DFT results

formula; space group; case; method; remark; result; experiment
cesium calcium chloride (CsCaCl3); Cmmm, orthorhombic; Cd-on-Ca substitution (Cd_Ca), at a (110) biaxial strain of -1.5% (ordered structure's axes), site fraction 1/6; DFT-PBE; -; "calculated largest eigenvalue gap in the neighborhood of the Fermi level 4.290 eV; calculated energy separation between the highest filled and lowest empty states 4.290 eV"; -
In2Al2Se3Te3; -; neutral Te-on-In antisite (Te_In) (5-fold site) in a sheet, calculated in a cell of 20 atoms; HSEsol; -; "calculated largest eigenvalue gap in the neighborhood of the Fermi level 0.231 eV; calculated energy separation between the highest filled and lowest empty states 0.000 eV"; -
2H-molybdenum diselenide; P6_3/mmc, hexagonal; -; HSE06@PBE; -; "calculated largest eigenvalue gap in the neighborhood of the Fermi level 1.186 eV; calculated energy separation between the highest filled and lowest empty states 1.186 eV"; band gap = 1.2 eV (single crystal, optical absorption)
InGa3SeS3; P3m1, trigonal; -; PBE+D3(BJ); -; "calculated largest eigenvalue gap in the neighborhood of the Fermi level 1.089 eV; calculated energy separation between the highest filled and lowest empty states 1.089 eV"; -
Mg2PCl; R3m; Te substituting for Cl, under +1.2% of biaxial strain in the (0001) plane (on the ordered crystal's own axes), 1 in 7; DFT-PBEsol; doubtful: the moment doesn't fit the electron count, so bands are partly filled on this k-mesh; "calculated largest eigenvalue gap in the neighborhood of the Fermi level 0.618 eV; calculated energy separation between the highest filled and lowest empty states 0.000 eV"; -
SnGe2SeTe2; Cm, monoclinic; neutral Te vacancy (V_Te) (site 2 of 2), calculated in a cell of 24 atoms; DFT-PBE; -; "calculated largest eigenvalue gap in the neighborhood of the Fermi level 0.286 eV; calculated energy separation between the highest filled and lowest empty states 0.286 eV"; -
Ge9Si5; Cm, monoclinic; -; DFT-PBE; doubtful; "calculated largest eigenvalue gap in the neighborhood of the Fermi level 0.580 eV; calculated energy separation between the highest filled and lowest empty states 0.580 eV"; -
CuPt-ordered InGaP2; R3m, rhombohedral; neutral Ga-on-In antisite (Ga_In), calculated in a cell of 28 atoms; DFT-HSE06; -; "calculated largest eigenvalue gap in the neighborhood of the Fermi level 1.538 eV; calculated energy separation between the highest filled and lowest empty states 1.538 eV"; undoped InGaP2 (CuPt-ordered, R3m): band gap = 1.8 eV (298 K, approximate, spontaneously ordered sample)
magnesium germanium phosphide (MgGeP2); I-42d, tetragonal; Sb-on-Ge substitution (Sb_Ge), on 1 of 8 sublattice sites; BLYP; -; "calculated largest eigenvalue gap in the neighborhood of the Fermi level 1.051 eV; calculated energy separation between the highest filled and lowest empty states 0.000 eV"; undoped MgGeP2 (sphalerite, F-43m): band gap = 2.0 eV
beta-silicon nitride; -; -; PBE0; -; "calculated largest eigenvalue gap in the neighborhood of the Fermi level 6.555 eV; calculated energy separation between the highest filled and lowest empty states 6.555 eV"; Si3N4 (amorphous): band gap = 5.0 eV (298 K)
gallium(III) oxide (Ga2O3); Ia-3, cubic; F-on-O substitution (F_O), on 1 of 24 sublattice sites; DFT-PBE; -; "calculated largest eigenvalue gap in the neighborhood of the Fermi level 1.966 eV; calculated energy separation between the highest filled and lowest empty states 0.000 eV"; undoped Ga2O3 (monoclinic, C2/m): band gap = 4.9 eV
titanium dioxide (TiO2); P3_121, trigonal; -; DFT-PBEsol; -; "calculated largest eigenvalue gap in the neighborhood of the Fermi level 3.365 eV; calculated energy separation between the highest filled and lowest empty states 3.365 eV"; TiO2 (phase not stated): band gap = 3.05 eV (above 800 K)
chalcopyrite copper gallium diselenide; -; -; PW91; -; "calculated largest eigenvalue gap in the neighborhood of the Fermi level 0.305 eV; calculated energy separation between the highest filled and lowest empty states 0.305 eV"; band gap = 1.7 eV (chalcopyrite)
W3MoS8 (tungsten molybdenum sulfide); Pmm2, orthorhombic; P-on-S substitution (P_S) (site 2 of 4), with 12.5% phosphorus; GFN1-xTB (tight binding); -; "calculated largest eigenvalue gap in the neighborhood of the Fermi level 0.666 eV; calculated energy separation between the highest filled and lowest empty states 0.000 eV"; Mo0.25W0.75S2 (alloy, P63/mmc): band gap = 2.27 eV (1 layer, 300 K, scanning tunnelling spectroscopy)
Si2GeSn; P-4m2, tetragonal; Mg-on-Sn substitution (Mg_Sn), 12.5% Mg-doped, under +2% (001) epitaxial strain; PBE0; -; "calculated largest eigenvalue gap in the neighborhood of the Fermi level 0.386 eV; calculated energy separation between the highest filled and lowest empty states 0.000 eV"; -
wurtzite ZnSe; P63mc; -; PBE+D3; -; "calculated largest eigenvalue gap in the neighborhood of the Fermi level 1.196 eV; calculated energy separation between the highest filled and lowest empty states 1.196 eV"; band gap = 2.8 eV (wurtzite)
titanium tribromide (TiBr3); -; isolated sheet; revPBE; -; "calculated largest eigenvalue gap in the neighborhood of the Fermi level 1.591 eV; calculated energy separation between the highest filled and lowest empty states 0.000 eV"; -
PbSi2C3; P6_3mc, hexagonal; neutral Si-on-Pb antisite (Si_Pb), calculated in a cell of 36 atoms; TPSS; -; "calculated largest eigenvalue gap in the neighborhood of the Fermi level 0.361 eV; calculated energy separation between the highest filled and lowest empty states 0.361 eV"; -
CaHgOS; P6_3mc, hexagonal; F-on-O substitution (F_O), ε_biaxial = +1.6%, strain plane (0001) in the ordered-cell basis, F doping level 12.5%; DFT-PBEsol; -; "calculated largest eigenvalue gap in the neighborhood of the Fermi level 0.689 eV; calculated energy separation between the highest filled and lowest empty states 0.000 eV"; -
K2SbNbO6; Pmm2, orthorhombic; neutral K vacancy (V_K), calculated in a cell of 40 atoms; DFT-PBEsol; -; "calculated largest eigenvalue gap in the neighborhood of the Fermi level 0.753 eV; calculated energy separation between the highest filled and lowest empty states 0.000 eV"; -
In3AlP2As2; Pmm2, orthorhombic; N-on-P substitution (N_P) (next to 4 In), on 1 of 8 sublattice sites; HSE06@PBE; -; "calculated largest eigenvalue gap in the neighborhood of the Fermi level 0.821 eV; calculated energy separation between the highest filled and lowest empty states 0.821 eV"; -
MgZn2Te3 (magnesium zinc telluride); P-4m2, tetragonal; neutral Zn vacancy (V_Zn) (site 1 of 2), calculated in a cell of 24 atoms; DFT (LDA); -; "calculated largest eigenvalue gap in the neighborhood of the Fermi level 1.387 eV; calculated energy separation between the highest filled and lowest empty states 0.000 eV"; -
GeSi5N8; Pm, monoclinic; neutral Si vacancy (V_Si) (site 3 of 5), calculated in a cell of 28 atoms; DFT-PBEsol; doubtful: the moment doesn't fit the electron count, so bands are partly filled on this k-mesh; "calculated largest eigenvalue gap in the neighborhood of the Fermi level 3.209 eV; calculated energy separation between the highest filled and lowest empty states 0.000 eV"; -
Al3P2As; P3m1, trigonal; Sb-on-As substitution (Sb_As), on 1 of 4 sublattice sites; HSEsol; -; "calculated largest eigenvalue gap in the neighborhood of the Fermi level 1.501 eV; calculated energy separation between the highest filled and lowest empty states 1.501 eV"; -
Zn3Al2S6 (zinc aluminum sulfide); R3, rhombohedral; -; DFT-HSE06; -; "calculated largest eigenvalue gap in the neighborhood of the Fermi level 3.815 eV; calculated energy separation between the highest filled and lowest empty states 3.815 eV"; -
LiAgCl2 (lithium silver chloride); Pmn2_1, orthorhombic; neutral Ag vacancy (V_Ag), 32-atom supercell at +0.5% (001) epitaxial strain; DFT-r2SCAN; -; "calculated largest eigenvalue gap in the neighborhood of the Fermi level 3.168 eV; calculated energy separation between the highest filled and lowest empty states 0.000 eV"; -
CdZn2Te3 (cadmium zinc telluride); P3m1, trigonal; neutral F interstitial (F_i), calculated in a cell of 24 atoms; DFT-PBEsol; -; "calculated largest eigenvalue gap in the neighborhood of the Fermi level 0.928 eV; calculated energy separation between the highest filled and lowest empty states 0.000 eV"; -
ScAl5N6 (scandium aluminum nitride); R32, rhombohedral; -; rVV10; -; "calculated largest eigenvalue gap in the neighborhood of the Fermi level 2.830 eV; calculated energy separation between the highest filled and lowest empty states 2.830 eV"; -
wurtzite CdTe; P63mc; neutral Cd vacancy, 36-atom cell; HSE03; -; "calculated largest eigenvalue gap in the neighborhood of the Fermi level 1.276 eV; calculated energy separation between the highest filled and lowest empty states 0.000 eV; cell spin magnetic moment 2 μB; maximum local spin moment 0.161 μB"; CdTe (P63mc): band gap = 1.47 eV (film, UV-Vis absorption)
GaAl2PAs2; Cm, monoclinic; Te-on-P substitution (Te_P), with 11.1% tellurium; DFT-r2SCAN; -; "calculated largest eigenvalue gap in the neighborhood of the Fermi level 1.766 eV; calculated energy separation between the highest filled and lowest empty states 0.000 eV"; -
Ga5InN6 (gallium indium nitride); R3, rhombohedral; Zn-on-Ga substitution (Zn_Ga) (site 2 of 3), with 20% zinc; HSEsol; doubtful: the k-mesh, or the interpolation on it, may be too coarse; "calculated largest eigenvalue gap in the neighborhood of the Fermi level 1.881 eV; cell spin magnetic moment 0.480 μB; maximum local spin moment 0.105 μB"; -
BaSnHf2O6 (barium tin hafnium oxide); Pmm2, orthorhombic; F-on-O substitution (F_O) (4-fold site), with 16.7% fluorine; DFT-r2SCAN; -; "calculated largest eigenvalue gap in the neighborhood of the Fermi level 1.980 eV; calculated energy separation between the highest filled and lowest empty states 0.000 eV"; -